{"formula": "Ca2HgSn", "sg": "Fm-3m, No. 225", "xc": "r²SCAN+rVV10", "calculated VBM–CBM gap [eV]": 0.07}
{"formula": "CuP3O8", "sg": "P-1, No. 2", "xc": "HSE", "calculated VBM–CBM gap [eV]": 3.33}
{"formula": "ScCu4P2", "sg": "P42/mnm, No. 136", "xc": "DFT-LDA", "calculated VBM–CBM gap [eV]": 0.00}
{"formula": "hexagonal lithium cadmium borate", "xc": "HSE", "calculated VBM–CBM gap [eV]": 3.89}
{"formula": "magnesium oxide", "measured": "band gap 7.8 eV (magnesia)", "xc": "an optimally tuned hybrid", "calculated VBM–CBM gap [eV]": 8.28}
{"formula": "RbGa3O5", "sg": "Pbcm", "xc": "HSE", "calculated VBM–CBM gap [eV]": 4.35}
{"formula": "WBTe3", "sg": "P-3m1, No. 164", "xc": "r²SCAN+D4", "calculated VBM–CBM gap [eV]": 1.05}
{"formula": "ZrTc4Ge2", "sg": "C2/m, No. 12", "xc": "r²SCAN", "calculated VBM–CBM gap [eV]": 0.00}
{"formula": "Mn8Pt7Si", "sg": "I4/mmm, No. 139", "xc": "r²SCAN", "calculated VBM–CBM gap [eV]": 0.00}
{"formula": "AuTaS3", "sg": "Cmcm, No. 63", "xc": "HSE", "calculated VBM–CBM gap [eV]": 0.29}
{"formula": "YInTe2", "sg": "R-3m, No. 166", "xc": "HSE", "calculated VBM–CBM gap [eV]": 0.25}
{"formula": "Y2Bi12HfRuO24", "sg": "R-3", "xc": "G0W0 with spin-orbit coupling", "calculated VBM–CBM gap [eV]": 1.70}
{"formula": "Li2HoYTe4", "sg": "P2/m, No. 10", "xc": "HSE", "remark": "4f levels left out", "calculated VBM–CBM gap [eV]": 1.03}
{"formula": "PbLu15W7TcO48", "sg": "P1, No. 1", "xc": "r²SCANh", "calculated VBM–CBM gap [eV]": 1.81}
{"formula": "Er6AuAl5O18", "sg": "P21, No. 4", "case": "no spin", "xc": "r²SCAN0", "remark": "4f levels left out", "calculated VBM–CBM gap [eV]": 3.97}
{"formula": "BaCa4Cu2N4", "sg": "P4/ncc, No. 130", "xc": "HSE", "calculated VBM–CBM gap [eV]": 1.20}
{"formula": "antimony(III) telluride", "sg": "C2/m, No. 12", "measured": "Sb2Te3 (layered quintuple-layer structure, R-3m): band gap 0.2 eV (scanning tunneling spectroscopy)", "xc": "HSE", "calculated VBM–CBM gap [eV]": 0.39}
{"formula": "In8Ga24BiP31", "sg": "R3m, No. 160", "xc": "HSEsol", "calculated VBM–CBM gap [eV]": 1.75}
{"formula": "YCu3I6", "sg": "Pmn21", "xc": "HSE", "calculated VBM–CBM gap [eV]": 2.70}
{"formula": "Sc4Cr5MoO24", "sg": "Cmm2, No. 35", "xc": "HSE", "calculated VBM–CBM gap [eV]": 3.18}
{"formula": "RbHoO2", "sg": "R-3m, No. 166", "xc": "HSE", "remark": "4f levels left out", "calculated VBM–CBM gap [eV]": 5.10}
{"formula": "TlBi7V8O32", "sg": "P2, No. 3", "xc": "HSE", "calculated VBM–CBM gap [eV]": 2.40}
{"formula": "InGaAs2", "sg": "Pna21", "measured": "Ga0.5In0.5As (alloy, F-43m): band gap 0.72 eV (polycrystal, 300 K, direct, n = 5e16 to 2.5e18 cm-3, photoconductivity)", "xc": "G0W0 with spin-orbit coupling", "calculated VBM–CBM gap [eV]": 0.66}
{"formula": "CaLaAsTe", "sg": "P42/mmc, No. 131", "xc": "HSE", "calculated VBM–CBM gap [eV]": 0.85}